{"compound": "Li2GaAlO4", "space_group": "C2/m", "system": "(010) surface, 4.3 Å film", "method": "DFT-PBE", "ionization potential (IP) [eV]": 5.34}
{"compound": "Sc3InAlN5", "space_group": "I4mm", "system": "(110) surface, 4.5 Å film", "method": "MS2", "ionization potential (IP) [eV]": 3.82}
{"compound": "WZnO4(001)", "space_group": "P2/c, No. 13", "system": "5.0 Å film", "method": "DFT-PBE", "ionization potential (IP) [eV]": 7.82}
{"compound": "AuLi3H4O4", "space_group": "Cm, No. 8", "system": "2D sheet, 2 layers", "method": "PBE+D3(BJ)", "remark": "doubtful", "ionization potential (IP) [eV]": 3.93}
{"compound": "ZnMgPI(11-20)", "space_group": "P3m1, No. 156", "system": "8.5 Å film", "method": "DFT-HSE06", "ionization potential (IP) [eV]": 6.06}
{"compound": "Hg2STe(11-20)", "space_group": "R3m, No. 160", "system": "8.8 Å film", "method": "DFT-PBE", "ionization potential (IP) [eV]": 5.13}
{"compound": "ZrHfSr2O6(100)", "space_group": "I4/m, No. 87", "system": "5.8 Å film", "method": "DFT-PBE", "ionization potential (IP) [eV]": 5.24}
{"compound": "Ca2NCl(11-20)", "space_group": "R-3m, No. 166", "system": "9.0 Å film", "method": "DFT-PBEsol", "ionization potential (IP) [eV]": 2.92}
{"compound": "AlIn2PAs2(010)", "space_group": "Cm, No. 8", "system": "4.2 Å film", "method": "DFT-r2SCAN", "ionization potential (IP) [eV]": 5.63}
{"compound": "In2SeS", "space_group": "Cm", "system": "sheet, 2 layers", "method": "PBE+D3(BJ)", "ionization potential (IP) [eV]": 5.84}
{"compound": "AlInTeSe", "system": "sheet", "method": "LAK", "remark": "doubtful", "ionization potential (IP) [eV]": 5.44}
{"compound": "β-Si3N4", "space_group": "P63/m", "system": "(0001) surface, 7.3 Å film", "method": "RPBE+D3(BJ)", "ionization potential (IP) [eV]": 5.88}
{"compound": "CdMgSSe(11-20)", "space_group": "P3m1, No. 156", "system": "6.2 Å film", "method": "MS2", "ionization potential (IP) [eV]": 6.10}
{"compound": "wurtzite AlP", "space_group": "P63mc", "system": "(10-10) surface, 6.7 Å film", "method": "vdW-DF-cx", "ionization potential (IP) [eV]": 5.84}
{"compound": "ZrSn3Se8", "space_group": "P-3m1", "system": "sheet, 2 layers", "method": "DFT (LDA)", "ionization potential (IP) [eV]": 6.25}
{"compound": "β-GaS", "system": "2D sheet, 1 layer", "expt.": "GaS (P63/mmc): ionisation energy 6.5 eV (ultraviolet photoemission in ultrahigh vacuum)", "method": "PBE+D3(BJ)", "ionization potential (IP) [eV]": 6.29}